DFT results

crystal & space group & case & method & result & experiment \\
\hline
rhombohedral GaScO$_{3}$ & R3c & - & GGA-PBEsol & C$_{33}$ 253.4 GPa; C$_{44}$ 74.48 GPa; VRH Poisson's ratio 0.318; speed of sound (longitudinal, polycrystalline) 7.553 km s⁻¹; transverse sound velocity v$_{t}$ of the polycrystalline aggregate 3.902 km s⁻¹; Debye temperature from elastic constants 592.6 K & - \\
tetragonal SrSe$_{2}$ & I4/mcm & - & GGA-PBEsol & C$_{33}$ 76.31 GPa; C$_{44}$ 26.45 GPa; VRH Poisson's ratio 0.263; speed of sound (longitudinal, polycrystalline) 4.004 km s⁻¹; transverse sound velocity v$_{t}$ of the polycrystalline aggregate 2.270 km s⁻¹; Debye temperature from elastic constants 251.3 K & - \\
tetragonal Zr$_{2}$PbBaO$_{6}$ & P4/mmm & - & GGA-PBEsol & C$_{33}$ 324.8 GPa; C$_{44}$ 70.41 GPa & - \\
Y2Al5In & I4/mmm & - & r2SCAN+SOC & C$_{33}$ 164.1 GPa; C$_{44}$ 63.39 GPa; VRH Poisson's ratio 0.172; speed of sound (longitudinal, polycrystalline) 6.082 km s⁻¹; transverse sound velocity v$_{t}$ of the polycrystalline aggregate 3.828 km s⁻¹; Debye temperature from elastic constants 462.1 K & - \\
trigonal TaSi$_{3}$C$_{4}$ & P3m1 & - & GFN1-xTB (tight binding) & C$_{33}$ 368.9 GPa; C$_{44}$ 50.48 GPa; VRH Poisson's ratio 0.311; speed of sound (longitudinal, polycrystalline) 7.190 km s⁻¹; transverse sound velocity v$_{t}$ of the polycrystalline aggregate 3.766 km s⁻¹; Debye temperature from elastic constants 548.9 K & - \\
trigonal ScInO$_{3}$ & P3m1 & - & PBE+D3(BJ) & C$_{33}$ 80.93 GPa; C$_{44}$ 29.04 GPa; VRH Poisson's ratio 0.374 & - \\
rutile TiO$_{2}$ & P4$_{2}$/mnm & - & GGA-PBEsol & C$_{33}$ 500.1 GPa; C$_{44}$ 120.0 GPa; VRH Poisson's ratio 0.289 & C33 480 GPa (rutile, 298 K), C44 124.43 GPa (rutile, single crystal, 298 K), Poisson's ratio 0.29 (rutile, isotropic polycrystalline average) \\
tetragonal Ir$_{2}$CoSi$_{6}$ & I4/mmm & - & GGA-PBE & C$_{33}$ 230.9 GPa; C$_{44}$ 54.35 GPa & - \\
rhombohedral ordered Ga$_{0.5}$Al$_{0.5}$Sb & R3m & - & GGA-PBE & C$_{33}$ 95.86 GPa; C$_{44}$ 25.45 GPa; VRH Poisson's ratio 0.245; H$_{V}$ (empirical estimate) 4.361 GPa; speed of sound (longitudinal, polycrystalline) 4.273 km s⁻¹; transverse sound velocity v$_{t}$ of the polycrystalline aggregate 2.482 km s⁻¹ & Ga0.5Al0.5Sb (alloy, F-43m): Knoop hardness 335 kgf/mm² (polycrystal) \\
hexagonal Na$_{2}$Te & P6$_{3}$/mmc & - & PBE+D4 & C$_{33}$ 28.44 GPa; C$_{44}$ 11.75 GPa & - \\
β-GaS & P6$_{3}$/mmc & constrained to the GaSe lattice & rev-vdW-DF2 & C$_{33}$ 4.76 GPa; C$_{44}$ 5.21 GPa; VRH Poisson's ratio 0.103 & unstrained GaS (P63/mmc): C33 36 GPa, C44 9.96 GPa \\
hexagonal Co$_{6}$YCeB$_{4}$ & P6/mmm & - & GGA-PBEsol & C$_{33}$ 330.0 GPa; C$_{44}$ 128.4 GPa & - \\
tetragonal Nb$_{2}$PbBaO$_{6}$ & P4/mmm & - & GGA-PBE & C$_{33}$ 299.3 GPa; C$_{44}$ 49.43 GPa & - \\
wurtzite CdTe & - & - & r2SCAN meta-GGA & C$_{33}$ 69.45 GPa; C$_{44}$ 11.53 GPa; VRH Poisson's ratio 0.347; speed of sound (longitudinal, polycrystalline) 3.214 km s⁻¹; transverse sound velocity v$_{t}$ of the polycrystalline aggregate 1.556 km s⁻¹; Debye temperature from elastic constants 158.7 K & CdTe (F-43m): longitudinal speed of sound 3.08 km/s, Debye temperature 158 K (from elastic constants, from measured elastic constants); CdTe (zincblende, F-43m): Poisson's ratio 0.41, transverse speed of sound 1.7 km/s (300 K) \\
hexagonal RbI & P6$_{3}$/mmc & at a pressure of 1 GPa & PBE+D3 & C$_{33}$ 23.49 GPa; C$_{44}$ 9.02 GPa & - \\
CSi3 & R-3m & - & DFT-LDA & C$_{33}$ 218.1 GPa; C$_{44}$ 9.21 GPa; VRH Poisson's ratio 0.375; H$_{V}$ (empirical estimate) 5.374 GPa & - \\